{"formula": "βII-trilithium vanadate", "case": "neutral lithium monovacancy (site 1 of 2), periodic cell with 32 atoms", "xc": "PBEsol", "calculated widest DOS gap near the Fermi level E_F [eV]": 3.777, "calculated HOMO-LUMO energy gap ΔE_HL [eV]": 0.000, "measured": "undoped Li3VO4 (Pmn21): optical gap = 3.87 eV (single crystal, UV-visible transmission edge)"}
{"formula": "AlCu", "sg": "Pmmn", "case": "(001) surface, 20.7 Å film", "xc": "PBE+D4", "remark": "doubtful: it includes the strain energy of another functional's geometry", "surface energy [J m-2]": 1.8}